alpha-SnO in P4/nmm, -1.2% biaxial strain in the (001) plane
functional: PBE+D3(BJ)
a-axis lattice constant: 3.792 Å
c-axis lattice parameter: 4.784 Å
ρ: 6.505 g/cm3
⟨dNN⟩: 2.232 Å
min. O–1NN distance: 2.232 Å
largest O–ligand distance in the first coordination shell: 2.232 Å
lab value: unstrained SnO (romarchite, P4/nmm): a = 3.79, c = 4.83 Å; unstrained SnO (tetragonal, P4/nmm): density 6.446 g/cm³

Ge3C in Pmn2_1, no. 31, on the lattice of Si3C
functional: GGA-PBEsol
⟨dNN⟩: 1.940 Å
average distance from the Ge site to its first coordination shell: 1.951 Å

hexagonal close-packed Ti
functional: spline MEAM (force field)
shear modulus (VRH average): 47.98 GPa
aggregate Young's modulus Y (VRH): 126.1 GPa
elastic stiffness coefficient c11: 175.6 GPa
elastic stiffness coefficient c12: 97.04 GPa
elastic stiffness coefficient c13: 74.28 GPa
elastic stiffness coefficient c33: 176.1 GPa
lab value: shear modulus 43.8 GPa (293 K), Young's modulus 116 GPa (hcp), C11 162 GPa (hcp alpha, single crystal, ultrasonic), C12 92 GPa (hcp), C13 66 GPa (experimental value quoted from Landolt-Börnstein), C33 180.7 GPa (hcp, single crystal, 298 K)

IrMoO5 in Amm2, no. 38, +1.6% biaxial strain in the (001) plane, other dimensions held
functional: GGA-PBEsol
⟨dNN⟩: 1.904 Å
min. Ir–1NN distance: 1.907 Å
largest Ir–ligand distance in the first coordination shell: 2.046 Å

RuCoNi2Al4 in R-3m, no. 166, -0.8% biaxial strain in the (0001) plane
functional: GGA-PBE
a-axis lattice constant: 4.088 Å
c-axis lattice parameter: 20.35 Å
ρ: 6.518 g/cm3
⟨dNN⟩: 2.497 Å
min. Ru–1NN distance: 2.526 Å
largest Ru–ligand distance in the first coordination shell: 2.581 Å

Zr4GeAs7 in Pm, no. 6
functional: GGA-PBEsol
calculated bandgap energy: 0.00 eV

HfFePd in P-62c
functional: GGA-PBE
ΔHf: -0.25 eV per atom

HfTi3O8 in Cmmm, no. 65, +4.5% biaxial strain in the (010) plane, other dimensions held
functional: GGA-PBE
orientationally averaged effective hole mass (harmonic average): 2.804 m₀
E(ε) − E(0): 73.07 meV atom⁻¹
mean in-plane stress σ∥ (positive = tensile): 21.18 GPa